Calculated properties

1. CaO (burnt lime), +3% (001) biaxial strain, out-of-plane dimension fixed: WC energy relative to the unstrained structure 20.43 meV atom⁻¹, average in-plane normal stress (+ tensile, − compressive) 7.297 GPa
2. tetragonal F$_{2}$Na$_{4}$Se$_{2}$Sr (No. 123): PBE+D4 electron effective mass 0.42 mₑ
3. Ga3PAsSb (Cm): r²SCAN calculated direct gap E$_{g}$,dir 0.882 eV
4. monoclinic O$_{8}$Si$_{3}$Ti (No. 5): LDA (remark: doubtful) a-axis lattice constant 7.248 Å, unit cell dimension c 7.271 Å
5. monoclinic NiSi$_{4}$TiZr$_{2}$ (No. 6): PBE minimum optical phonon frequency ω$_{min}$ at the Γ point (imaginary modes negative) 92.81 cm^-1
6. double perovskite strontium magnesium molybdenum oxide (No. 87), under uniaxial strain of -2.4% in the [100] direction: r²SCAN+D3(BJ) calculated direct gap E$_{g}$,dir 2.633 eV [measured: unstrained Sr2MgMoO6 (I4/m): band gap 2.7 eV (powder, diffuse reflectance)]
7. tetragonal AgBiO$_{2}$ (No. 99), under an applied pressure of 4.5 GPa: PBE+D3(BJ) mean atomic volume 14 Å^3/atom
8. trigonal C$_{6}$Si$_{5}$Sn (No. 156), -4.5% (0001) biaxial strain: GFN1-xTB (tight binding) calculated band gap 1.6 eV